{"compound": "sodium gallium sulfide (NaGaS₂)", "space_group": "I-42d, No. 122", "method": "PBEsol", "computed minimum direct energy gap [eV]": 2.595}
{"compound": "Be2Sn2PAs3", "space_group": "C2", "system": "+1.5% biaxial strain in the (001) plane", "method": "HSE06", "computed minimum direct energy gap [eV]": 1.534, "energy relative to the unstrained structure [meV/atom]": 4.312, "mean in-plane stress (negative in compression) [GPa]": 2.106}
{"compound": "GaAl4As3Bi2", "space_group": "R3m", "system": "on the lattice of GaAl4As3Sb2", "method": "LDA", "remark": "doubtful: the gap is so narrow that the bands may be crossed or inverted", "computed minimum direct energy gap [eV]": 0.020}
{"compound": "Rb4AuI3", "space_group": "Cmmm", "method": "r2SCAN0", "computed minimum direct energy gap [eV]": 4.783}
{"compound": "sodium calcium lanthanum fluoride (NaCaLaF₆)", "space_group": "P3, No. 143", "system": "-3% (0001) biaxial strain, out-of-plane dimension fixed", "method": "HSE06", "computed minimum direct energy gap [eV]": 10.03}
{"compound": "magnesium orthogermanate (Mg₂GeO₄)", "space_group": "Imma, No. 74", "method": "HISS", "computed minimum direct energy gap [eV]": 6.242, "measured": "Mg2GeO4 (spinel, Fd-3m): optical gap = 5.1 eV (film, spectroscopic ellipsometry)"}
{"compound": "NaSc2BiO6", "space_group": "R3", "system": "at 4 GPa", "method": "revPBE0+SOC", "computed minimum direct energy gap [eV]": 4.394}
{"compound": "rubidium technetium fluoride (RbTcF₆)", "space_group": "Fm-3m, No. 225", "system": "(110)-plane biaxial strain: +1%", "method": "HSE06", "remark": "doubtful", "computed minimum direct energy gap [eV]": 2.138}
{"compound": "indium aluminum phosphide (InAl₅P₆)", "space_group": "C222, No. 21", "method": "DD-RSH-CAM", "computed minimum direct energy gap [eV]": 2.453}
{"compound": "wurtzite boron phosphide", "system": "(11-20)-plane biaxial strain: +2.25%", "method": "MVS", "computed minimum direct energy gap [eV]": 2.593, "measured": "BP (F-43m): smallest direct gap = 4.25 eV (film, photo- and electroreflectance)"}
{"compound": "MgZn₅S₅Se", "space_group": "P3m1, No. 156", "system": "keeping the CdZn₅S₅Se lattice", "method": "MVS", "computed minimum direct energy gap [eV]": 2.806}
{"compound": "RbLiSeO₄", "space_group": "F-43m, No. 216", "system": "keeping the CsLiSeO₄ lattice", "method": "DSH", "computed minimum direct energy gap [eV]": 9.121}
{"compound": "CaS₂O₆", "space_group": "R3, No. 146", "method": "DD-r2SCANH+SOC", "computed minimum direct energy gap [eV]": 10.18}
{"compound": "chalcostibite copper antimony disulfide", "space_group": "Pnma, No. 62", "system": "uniaxial strain ε = +1.5% along [100]", "method": "DD-r2SCANH", "computed minimum direct energy gap [eV]": 1.468, "measured": "unstrained CuSbS2 (Pnma): smallest direct gap = 1.45 eV (powder, diffuse reflectance)"}
{"compound": "lithium vanadium selenide (LiVSe₃)", "space_group": "Cm, No. 8", "method": "r2SCANh", "computed minimum direct energy gap [eV]": 1.588}
{"compound": "K2WO4", "space_group": "Fd-3m", "method": "M08-SO", "computed minimum direct energy gap [eV]": 9.008}
{"compound": "In3Al2As3Sb2", "space_group": "R3m", "system": "-1.5% biaxial strain in the (10-10) plane", "method": "HSE12s+SOC", "remark": "doubtful: the gap is so narrow that the bands may be crossed or inverted", "computed minimum direct energy gap [eV]": 0.066}
{"compound": "beryllium mercury zinc sulfide (Be₃Hg₂ZnS₆)", "space_group": "P3m1, No. 156", "method": "HSE06", "computed minimum direct energy gap [eV]": 1.325}
{"compound": "Ti₂Ge₅C₇", "space_group": "R3m, No. 160", "method": "HSE06", "computed minimum direct energy gap [eV]": 2.309}
{"compound": "barium hexafluorotitanate (BaTiF₆)", "space_group": "R-3m, No. 166", "method": "B3LYP", "computed minimum direct energy gap [eV]": 6.944}
{"compound": "HfZrS4", "space_group": "P-3m1", "system": "+2.25% biaxial strain in the (0001) plane", "method": "B3PW91", "computed minimum direct energy gap [eV]": 2.586}
{"compound": "ordered Sr₀.₅Ca₀.₅I₂", "space_group": "P2/m, No. 10", "system": "(100)-plane biaxial strain: +1%", "method": "HSE06+D3", "computed minimum direct energy gap [eV]": 4.702, "energy relative to the unstrained structure [meV/atom]": 0.768, "mean in-plane stress (negative in compression) [GPa]": 0.276}
{"compound": "ZrSSe", "space_group": "P21/m", "system": "+1.5% biaxial strain in the (100) plane, other dimensions held", "method": "HSE06+D3", "computed minimum direct energy gap [eV]": 1.743, "energy relative to the unstrained structure [meV/atom]": 4.885, "mean in-plane stress (negative in compression) [GPa]": 2.077}
{"compound": "Cu₂Bi₂O₂SSe", "space_group": "P4mm, No. 99", "method": "LDA", "computed minimum direct energy gap [eV]": 0.438, "measured": "BiCuOS0.5Se0.5 (alloy, P4/nmm): band gap = 0.89 eV (infrared diffuse reflectance)"}